Simulation summary

CoAg2PdIn2 [P3m1]; DFT-r2SCAN; density of states within about 0.2 eV of the Fermi level 0.294 states/eV per atom; spin polarisation near the Fermi level -11.04 %; largest spin moment on one atom 1.878 μB
MoRu₅ [Cmmm]; revTPSS; density of states within about 0.2 eV of the Fermi level 1.080 states/eV per atom
Co₃Ge₃PdSi [Cm], -2.4% (100) biaxial strain, out-of-plane dimension fixed; DFT-PBEsol; density of states within about 0.2 eV of the Fermi level 0.484 states/eV per atom; energy relative to the unstrained cell 19.45 meV/atom; mean in-plane stress, positive in tension -10.51 GPa
TiW2Mn [P4/nmm], +2.4% biaxial strain in the (001) plane; vdW-DF; density of states within about 0.2 eV of the Fermi level 0.603 states/eV per atom
Al₃NiRu₂ [P4/mmm]; LAK; density of states within about 0.2 eV of the Fermi level 0.514 states/eV per atom
AgPt₅ [P4/mmm], +1.6% (100) biaxial strain, out-of-plane dimension fixed; HLE17; density of states within about 0.2 eV of the Fermi level 1.459 states/eV per atom
Cu6AlSn [P-6m2], on the lattice of Cu6InSn; DFT-r2SCAN; density of states within about 0.2 eV of the Fermi level 0.314 states/eV per atom
AlCo₂Ta₂ [P4/mbm]; TASK; density of states within about 0.2 eV of the Fermi level 0.552 states/eV per atom
U₂W [I4/mmm]; DFT-HSE06; density of states within about 0.2 eV of the Fermi level 1.486 states/eV per atom; mean Fermi velocity 3.217 10⁵ m/s
CoNi₂Ru [Imm2]; DFT-PBEsol; density of states within about 0.2 eV of the Fermi level 1.500 states/eV per atom; mean Fermi velocity 2.192 10⁵ m/s; spin polarisation near the Fermi level -11.26 %; largest spin moment on one atom 1.520 μB
NpAl3 [Pm-3m], +4.5% uniaxial strain along [110], other dimensions held; DFT-PBEsol (remark: not the ground state); density of states within about 0.2 eV of the Fermi level 1.975 states/eV per atom; mean Fermi velocity 1.222 10⁵ m/s; spin polarisation near the Fermi level 72.09 %; largest spin moment on one atom 3.368 μB; energy relative to the unstrained cell 18.95 meV/atom; uniaxial stress, positive in tension 6.538 GPa [experiment: unstrained NpAl3 (Pm-3m): ordered moment 1.3 μB (polycrystal, for Np, neutron diffraction and 237Np Mössbauer spectroscopy)]
Hf₂MgN [R3̄m], relaxed from R3̄m; DFT-PBEsol; density of states within about 0.2 eV of the Fermi level 0.642 states/eV per atom; mean Fermi velocity 3.431 10⁵ m/s
Al₃Co₂W₃ [P6̄2m]; r²SCAN+SOC; density of states within about 0.2 eV of the Fermi level 0.580 states/eV per atom
Ba2Mg4GaSn3 [P-4m2], +1.5% uniaxial strain along [001]; DFT (LDA); density of states within about 0.2 eV of the Fermi level 0.376 states/eV per atom
CoMnSe₂ [P4̄m2]; rVV10 (remark: doubtful); density of states within about 0.2 eV of the Fermi level 0.981 states/eV per atom; mean Fermi velocity 1.780 10⁵ m/s; spin polarisation near the Fermi level -1.66 %; shear modulus (Hill average) 19.40 GPa; Young's modulus (Hill average) 48.68 GPa; elastic constant C11 85.73 GPa
ordered Hf₂Sc₀.₅Ga₀.₅N [P6̄m2], [11̄00] axis strained uniaxially by +2%; MGGAC; density of states within about 0.2 eV of the Fermi level 0.414 states/eV per atom